Simulation summary

ZrPbO3 (P4mm, no. 99), +1.5% (100) biaxial strain, out-of-plane dimension fixed
functional: CHGNet 0.3.0 (machine-learned potential)
energy difference ΔE with respect to the unstrained lattice: 4.896 meV/atom
average in-plane stress (tensile positive): 3.225 GPa

wurtzite GaN
functional: DFT-PBE
shear modulus (VRH average): 104.0 GPa
Young's modulus (Voigt–Reuss–Hill average): 260.7 GPa
elastic stiffness coefficient c11: 329.0 GPa
elastic stiffness coefficient c12: 118.9 GPa
elastic stiffness coefficient c13: 82.13 GPa
measured: shear modulus 123 GPa (isotropic average of measured elastic constants), Young's modulus 323 GPa (single crystal, 298 K), C11 390 GPa (wurtzite), C12 145 GPa (298 K), C13 106 GPa (single crystal, 300 K)

CaKCO3F (P-6m2, no. 187)
functional: revPBE+D3(BJ)
volume: 15 Å³/atom
measured: volume 14.32 Å³/atom (293 K, diffraction)

Al8Cu2PtRu (C2, no. 5)
functional: PET-OMat-S (machine-learned potential)
remark: doubtful: it relaxed to a cell whose proportions differ from the given one's by over 8%
volume: 16 Å³/atom